{"formula": "In₂SiO₅", "sg": "C2/c, monoclinic", "xc": "r²SCAN for the defects, against the other code's G0W0 band edges", "p-type pinning energy E_pin(p) − E_VBM(G₀W₀) [eV]": 1.68, "n-type dopability limit E_C − E_F (E_C from one-shot GW) [eV]": -1.18}
{"formula": "Sc₂Hf₅N₈", "sg": "I4/mmm, tetragonal", "xc": "DFT (r2SCAN)", "mean atomic volume [Å^3/atom]": 12}
{"formula": "AgAu₂In₃O₆", "sg": "C2/m, monoclinic", "xc": "hybrid DFT (HSE06)", "calculated bandgap energy [eV]": 1.4}
{"formula": "La₂ZnO₄", "sg": "I4/mmm, tetragonal", "xc": "DFT (r2SCAN)", "formation energy from the elements [eV atom⁻¹]": -3.0}
{"formula": "NdTmO₂Te", "sg": "I4mm, tetragonal", "xc": "hybrid DFT (HSE06)", "remark": "4f levels left out", "calculated minimum vertical gap between the valence and conduction bands [eV]": 2.94, "calculated fundamental gap including spin–orbit effects [eV]": 1.85}
{"formula": "LaAlGe₃O₉", "sg": "R-3, rhombohedral", "xc": "DFT (r2SCAN)", "compression modulus [GPa]": 164}
{"formula": "Mg₄CdS₅", "sg": "I-4, tetragonal", "case": "substitutional Ag impurity at the Cd site (Ag_Cd)", "xc": "r²SCAN+rVV10, against HSE06's band edges", "acceptor level above the VBM [eV]": 1.69, "deepest defect level measured from the nearest band edge [eV]": 1.69, "acceptor-related emission peak energy [eV]": 1.91, "classical barrier for nonradiative carrier capture [eV]": 2.27}
{"formula": "Cs₂SnTeSe₂(001) slab", "sg": "C2/m, monoclinic", "xc": "DFT (r2SCAN)", "γ_surf [J m-2]": 0.1}
{"formula": "AuAl", "sg": "C2/m", "xc": "DFT (r2SCAN)", "compression modulus [GPa]": 117}
{"formula": "Cu₆BN(0001) slab", "sg": "P-3m1, trigonal", "xc": "DFT (r2SCAN)", "WF [eV]": 4.1}
{"formula": "Sc5Si3", "sg": "P63/mcm", "case": "element: Si, rich: Si", "xc": "DFT (r2SCAN)", "surface energy of the easiest face's energetically favored termination at the upper limit of the Si chemical potential [J m-2]": 1.35, "share of Si in the easiest face as seen from above at the Si-rich limit [%]": 40}
{"formula": "Na₃Y₇Ge₂S₈", "sg": "P1, triclinic", "xc": "HSEsol", "magnetization M [μB/atom]": 0.0}
{"formula": "K5Pd7Sc5Te19", "sg": "P3m1", "xc": "r²SCAN+rVV10", "formation energy from the elements [eV atom⁻¹]": -0.9}
{"formula": "pure-silica chabazite (SiO₂)", "sg": "R-3m, rhombohedral", "measured": "SiO2 (amorphous): shear modulus 31.1 GPa; SiO2 (amorphous, vitreous): Young's modulus 73 GPa (298 K)", "xc": "DFT (r2SCAN)", "rigidity modulus [GPa]": 16, "Young's modulus (Y) [GPa]": 45}
{"formula": "Cs₄Cd₆S₉", "sg": "P1, triclinic", "xc": "DFT (r2SCAN)", "rigidity modulus [GPa]": 9, "Young's modulus (Y) [GPa]": 23}
{"formula": "Pb₃Zr₂TiO₉", "sg": "P3m1, trigonal", "xc": "G0W0 from r²SCAN", "calculated G0W0 band gap [eV]": 4.55}
{"formula": "Hf₁₁Au₆N₆", "sg": "Cmcm, orthorhombic", "xc": "DFT (r2SCAN)", "magnetization M [μB/atom]": 0.0}
{"formula": "Na₄ZnTeO₆", "sg": "C2/m, monoclinic", "xc": "hybrid DFT (HSE06)", "calculated bandgap energy [eV]": 3.8}
{"formula": "NiP(010) slab", "sg": "Pbca, orthorhombic", "xc": "DFT (r2SCAN)", "E_ad of H using r²SCAN [eV]": -0.29, "CH₃ adsorption energy using the regularized-restored SCAN (r²SCAN) functional [eV]": 0.05, "difference in adsorption energy (H minus CH₃) at the r2SCAN level [eV]": -0.34}
{"formula": "CaRh2Zn3", "sg": "P6/mmm", "case": "(10-10) surface", "xc": "DFT-PBEsol", "WF [eV]": 3.2}
{"formula": "Ni₁₃Si₃", "sg": "Im-3m, cubic", "xc": "DFT (r2SCAN)", "root-mean-square band velocity at E_F [10⁵ m/s]": 2.25, "Drude plasma frequency for E ∥ a [eV]": 3.34, "b-axis plasma energy ħω_p [eV]": 3.34, "plasma frequency for light polarized along c [eV]": 3.34}
{"formula": "WMoO₆(11-20) slab", "sg": "P3m1, trigonal", "xc": "DFT (r2SCAN)", "γ_surf [J m-2]": 1.6}
{"formula": "Ag₂B₄O₇", "sg": "P31m, trigonal", "case": "spin polarisation off", "xc": "DFT (r2SCAN)", "mean atomic volume [Å^3/atom]": 11}
{"formula": "Co₁₆BeAl₁₅", "sg": "Cmmm, orthorhombic", "xc": "DFT (r2SCAN)", "compression modulus [GPa]": 172}
{"formula": "Cs₂AgPaTe₄", "sg": "Fddd, orthorhombic", "xc": "DFT (r2SCAN)", "crystallographic density D_x [g/cm^3]": 4.92, "formation energy ΔE_cp relative to the most competing phases [meV per atom]": 150, "cohesive energy per atom [eV atom⁻¹]": 3.36}
{"formula": "InHf₂GeTe₂", "sg": "P6₃/mmc, hexagonal", "xc": "DFT (r2SCAN)", "rigidity modulus [GPa]": 32, "Young's modulus (Y) [GPa]": 79}
{"formula": "AcCuSe₂", "sg": "P2₁/c, monoclinic", "xc": "hybrid DFT (HSE06)", "calculated minimum vertical gap between the valence and conduction bands [eV]": 1.77, "calculated fundamental gap including spin–orbit effects [eV]": 1.68}
{"formula": "Dy2S3", "sg": "Pnma", "xc": "DFT (r2SCAN)", "compression modulus [GPa]": 87}
{"formula": "1T-MnSe₂", "measured": "MnSe2 (Pa-3): formation enthalpy -0.6236 eV/atom (single crystal, 298.15 K, recalculated from 630-760 K with estimated heat capacity, emf)", "xc": "DFT (r2SCAN)", "formation energy from the elements [eV atom⁻¹]": -0.7}
{"formula": "hexagonal CdTe", "measured": "density 5.9 g/cm³ (wurtzite, 300 K); CdTe (F-43m): cohesive energy 2.2 eV per atom", "xc": "r²SCAN+rVV10", "crystallographic density D_x [g/cm^3]": 5.75, "formation energy ΔE_cp relative to the most competing phases [meV per atom]": -285, "cohesive energy per atom [eV atom⁻¹]": 2.43}
{"formula": "orthorhombic TbCoO₃", "measured": "volume 10.42 Å³/atom (diffraction)", "xc": "r²SCAN+U", "mean atomic volume [Å^3/atom]": 10}
{"formula": "Pb₂SnO₄", "sg": "Pbam, orthorhombic", "xc": "HSE06+D3", "mean atomic volume [Å^3/atom]": 17}